Calculations on Pb3C2Ge [P3m1] (at 6 GPa) with DFT-PBEsol yield an a-axis length of 3.593 Å, a unit cell dimension c of 21.76 Å, a theoretical density of 9.804 g/cm^3, a mean nearest-neighbour (NN) spacing of 2.375 Å and a mean distance between the Pb site and its first-shell neighbors of 2.361 Å.
With DFT-PBEsol, we obtain for Li₂CuO₂ [Immm] a frequency of the lowest Γ-point optical mode (negative values denote imaginary frequencies) of 236.6 cm⁻¹.
With BKS (force field), we obtain for SiO₂ [Fddd] a volume of 13.8 Å3/atom. Experimentally, SiO2 (P3221) has a volume of 12.57 Å³/atom (diffraction).
With r2SCAN+D3(BJ), we obtain for Tl₂Ga₂SSe₃ [P3m1] a calculated minimum direct band gap of 0.198 eV.